Calculated properties

Task: estimate the GGA-PBEsol result for hexagonal CeSF (space group P6_3/mmc, #194).
Answer: magnetic moment 0.33 μ_B/atom

Task: estimate the r²SCAN result for tetragonal Ni9ZnAs2 (space group P4/mmm, #123).
Answer: formation energy from the elements -0.14 eV/atom

Task: estimate the r²SCAN-L result for rhombohedral SbGaN2 (space group R-3m, #166).
Answer: V/N 12.5 Å3/atom

Task: estimate the GGA-PBEsol result for hexagonal Sc3C2Ge (space group P6_3/mmc, #194) (under biaxial strain of -0.75% in the (11-20) plane).
Answer: DOS near E_F (about ±0.4 eV) 0.592 states/eV per atom, total energy per atom referenced to zero strain 0.655 meV/atom and average in-plane stress (σ_xx + σ_yy)/2 (tensile > 0) -1.088 GPa

Q: What does HSE06+D3 give for monoclinic HfSe3 (space group P2_1/m, #11) ([010] axis strained uniaxially by -1.5%)?
A: The V/N is 23.5 Å3/atom.

Q: What does r²SCAN+SOC give for V2Mo3 (space group R-3m)?
A: The DOS near E_F (about ±0.2 eV) is 0.583 states/eV per atom.

Task: estimate the rVV10 result for tetragonal CClAs (space group I4mm, #107) (1.5 GPa).
Answer: electron effective mass 0.82 mₑ

Q: What does PET-OMAD-S (machine-learned potential) give for orthorhombic Zn2PSb3 (space group Cmc2_1, #36)?
A: The Voigt–Reuss–Hill shear modulus is 17.22 GPa, the Hill-averaged Young's modulus is 46.56 GPa, the VRH Poisson's ratio is 0.352, the longitudinal wave speed c_L in a polycrystal is 3.720 km/s, the aggregate shear-wave velocity V_S is 1.778 km/s and the θ_D from the mean sound velocity is 199.0 K.

Q: What does rev-vdW-DF2 give for trigonal W2V2STe7 (space group P3m1, #156) (under biaxial strain of +2% in the (0001) plane)?
A: The magnetic moment is 0.15 μ_B/atom.

Task: estimate the DFT-LDA result for rhombohedral BaNiF6 (space group R-3m, #166) (under biaxial strain of +3% in the (0001) plane) (remark: doubtful).
Answer: electron effective mass 1.88 mₑ

Q: What does WC give for tetragonal TiTa2Ge2 (space group P4/mbm, #127) (strained +4.5% in shear between [001] and [100])?
A: The DOS near E_F (about ±0.2 eV) is 0.346 states/eV per atom.

Task: estimate the BEEF-vdW result for monoclinic PdNb2S6 (space group C2/m, #12) (under biaxial strain of +1.2% in the (010) plane).
Answer: DOS near E_F (about ±0.2 eV) 0.168 states/eV per atom

Task: estimate the rev-vdW-DF2 result for orthorhombic WMoO4 (space group Amm2, #38).
Answer: formation energy from the elements -2.08 eV/atom

Task: estimate the GGA-PBEsol result for tetragonal La3RhS2 (space group I4/mmm, #139).
Answer: V/N 24.9 Å3/atom

Task: estimate the WC result for trigonal Eu2H3Br (space group P-3m1, #164).
Answer: highest spin moment of any atom 6.811 μB

Q: What does GGA-PBEsol give for tetragonal HfZr2Cu (space group P4/mmm, #123)?
A: The DOS near E_F (about ±0.2 eV) is 0.794 states/eV per atom, the Voigt–Reuss–Hill shear modulus is 48.60 GPa, the Hill-averaged Young's modulus is 127.9 GPa, the c11 is 187.0 GPa, the c12 is 65.04 GPa and the c13 is 96.22 GPa.

Task: estimate the r²SCAN result for NaInO2 (space group R-3m) (-2.4% uniaxial strain along [1-100], other dimensions held).
Answer: total energy per atom referenced to zero strain 5.618 meV/atom and uniaxial tensile stress (negative in compression) -5.942 GPa

Q: What does r²SCAN give for hexagonal Mg4Pt2GaSn (space group P-6m2, #187) ([1-100] axis strained uniaxially by +0.5%)?
A: The V/N is 18.7 Å3/atom.

Q: What does GGA-PBEsol give for GdY3Cu2O8 (space group Amm2) (+1% uniaxial strain along [010])?
A: The DOS near E_F (about ±0.4 eV) is 0.127 states/eV per atom, the spin polarization P close to the Fermi level is 7.46 %, the highest spin moment of any atom is 6.840 μB, the total energy per atom referenced to zero strain is 1.301 meV/atom and the uniaxial tensile stress (negative in compression) is 3.419 GPa.

Q: What does MACE-MPA-0 (machine-learned potential) give for L12 Fe3Pt (space group Pm-3m, #221) (under biaxial strain of +0.5% in the (111) plane)?
A: The V/N is 13.2 Å3/atom.
In experiments on unstrained Fe3Pt (Pm-3m), the volume is 14.49 Å³/atom (diffraction).

Task: estimate the r²SCAN result for tetragonal CaAg6Ge2 (space group P4/mmm, #123) (under biaxial strain of +1% in the (001) plane).
Answer: DOS near E_F (about ±0.2 eV) 0.256 states/eV per atom, total energy per atom referenced to zero strain 1.011 meV/atom and average in-plane stress (σ_xx + σ_yy)/2 (tensile > 0) 0.832 GPa

Q: What does r²SCAN+D3(BJ) give for triclinic C12H10Cl2HgN2O4 (space group P-1, #2) (under biaxial strain of -1.5% in the (001) plane) (remark: doubtful: the result may have an error that comes from the set-up or the analysis)?
A: The electron effective mass is 5.47 mₑ.

Task: estimate the MACE-MPA-0 (machine-learned potential) result for monoclinic IrCo2Cu2Al5 (space group C2/m, #12).
Answer: formation energy from the elements -0.42 eV/atom

Q: What does PET-OMAD-S (machine-learned potential) give for hexagonal La2PtAs2 (space group P6_3/mmc, #194)?
A: The wavenumber of the lowest-lying optical phonon at the Brillouin zone centre (negative if imaginary) is -28.47 cm⁻¹.

Task: estimate the r²SCAN result for InPd6Te (space group P4/mmm) (-1% uniaxial strain along [110]).
Answer: DOS near E_F (about ±0.2 eV) 0.467 states/eV per atom, total energy per atom referenced to zero strain 0.688 meV/atom and uniaxial tensile stress (negative in compression) -1.404 GPa

Q: What does PET-OMat-S (machine-learned potential) give for orthorhombic SrCo2Ga2 (space group Fddd, #70) (remark: without LO-TO splitting)?
A: The top zone-centre optical mode is 300 cm⁻¹.

Task: estimate the GGA-PBEsol result for orthorhombic Cr3C2 (space group Cmcm, #63) ([010] axis strained uniaxially by +2.4%).
Answer: V/N 8.8 Å3/atom
Measurements on unstrained Cr3C2 (Pnma) find a volume of 8.98 Å³/atom (diffraction).

Q: What does SCAN+rVV10 give for monoclinic Cs2PbHfSe4 (space group P2/m, #10)?
A: The electron effective mass is 0.52 mₑ.

Task: estimate the rev-vdW-DF2 result for monoclinic BaClI (space group C2/m, #12).
Answer: average distance from the Ba site to its 6 nearest neighbors 3.297 angstrom

Task: estimate the rev-vdW-DF2 result for hexagonal Ga2Al3B3As8 (space group P-6m2, #187).
Answer: V/N 21.5 Å3/atom

Task: estimate the HSE result for monoclinic HfZr2CrN4 (space group C2, #5) (with the lattice vectors of HfZr2TiN4).
Answer: magnetic moment 0.37 μ_B/atom

Task: estimate the r²SCAN result for LaPtPb2Si (space group I4mm) (+2.4% uniaxial strain along [110], other dimensions held).
Answer: DOS near E_F (about ±0.2 eV) 0.279 states/eV per atom, total energy per atom referenced to zero strain 4.697 meV/atom and uniaxial tensile stress (negative in compression) 2.392 GPa